{"formula": "CsCl-type RhIn", "sg": "Pm-3m", "case": "+3% biaxial strain in the (001) plane", "experiment": "unstrained RhIn (Pm-3m): volume = 16.32 Å³/atom (diffraction)", "xc": "WC", "atomic volume [Å^3/atom]": 16.7}
{"formula": "Zr-Ag-Au-Hg compound Zr2AgAuHg4", "sg": "Amm2, orthorhombic", "xc": "MACE-MPA-0 (machine-learned potential)", "remark": "doubtful: it relaxed to a cell whose proportions differ from the given one's by over 8%", "atomic volume [Å^3/atom]": 20.9}
{"formula": "AsS", "sg": "Fm-3m, cubic", "xc": "r2SCAN", "remark": "doubtful: it includes the strain energy of another functional's geometry", "relative total energy (C2/c phase taken as zero) [meV per atom]": 454.6}
{"formula": "BeFeSi", "sg": "I4mm", "xc": "PBEsol", "remark": "doubtful", "static dielectric constant κ": 42.0}
{"formula": "CaLi4Sb2", "sg": "R-3m", "xc": "DD-RSH-CAM", "calculated Eg [eV]": 1.20}
{"formula": "WSBr4", "sg": "P-1, triclinic", "xc": "HSE06+D3", "calculated Eg [eV]": 2.25}
{"formula": "LaAsO4", "sg": "I41/amd", "xc": "HSE06", "calculated direct gap Eg,dir [eV]": 6.109}
{"formula": "Pb2SnZnSe4 (lead tin zinc selenide)", "sg": "Pm, monoclinic", "xc": "HSE06", "crystal density [g/cm3]": 5.938, "mean nearest-neighbor separation [angstrom]": 2.628, "length of lattice vector a [angstrom]": 7.193, "lattice parameter b [angstrom]": 4.015, "length of lattice vector c [angstrom]": 9.249, "conventional unit cell angle β [deg]": 106.8}
{"formula": "Sc4Pd3Au", "sg": "Pm", "xc": "r²SCAN+D3(BJ)-ATM", "density of states N(E) averaged over approximately EF ± 0.2 eV [states/eV per atom]": 0.621}
{"formula": "MnTiF6 (manganese titanium fluoride)", "sg": "Fm-3m, cubic", "xc": "WC", "directionally averaged hole effective mass (harmonic mean) [m_0]": 1.477, "maximum local spin moment [Bohr magnetons]": 4.422, "MAE (positive for easy axis) [meV per atom]": 0.000, "uniaxial magnetocrystalline anisotropy constant Ku (positive for easy axis) [MJ/m³]": 0.000, "element-resolved orbital moment for the most magnetic element [Bohr magnetons]": 0.003}
{"formula": "Sr4Ag6AlGa", "sg": "Fmm2", "xc": "HISS", "density of states N(E) averaged over approximately EF ± 0.4 eV [states/eV per atom]": 0.477}
{"formula": "Y6AsP4Bi", "sg": "C2/m, monoclinic", "case": "uniaxial strain ∥ [001]: +0.8%", "xc": "MACE-MPA-0 (machine-learned potential)", "strain energy per atom [meV per atom]": 0.553, "uniaxial normal stress (compression negative) [GPa]": 0.905}
{"formula": "KSnAs (potassium tin arsenide)", "sg": "P6_3mc, hexagonal", "case": "+2% biaxial strain in (10-10), no Poisson relaxation", "experiment": "unstrained KSnAs (P63mc): optical gap = 0.65 eV (from a Tauc plot for an indirect gap, at an unstated temperature, by diffuse reflectance)", "xc": "PBEsol", "calculated Eg [eV]": 0.32}
{"formula": "Mn3Sn", "sg": "Pm-3n", "case": "on the lattice of V3Sn", "xc": "r2SCAN", "remark": "doubtful: two programs disagree under PBEsol", "density of states N(E) averaged over approximately EF ± 0.2 eV [states/eV per atom]": 0.544}
{"formula": "GaNaCl3Br", "sg": "Cm, monoclinic", "case": "uniaxial strain ∥ [010]: -1.2%", "xc": "r2SCAN", "atomic volume [Å^3/atom]": 29.6}
{"formula": "Pd-Fe compound PdFe", "sg": "Pm-3m, cubic", "xc": "optB86b-vdW", "remark": "not the ground state", "calculated Eg [eV]": 0.00}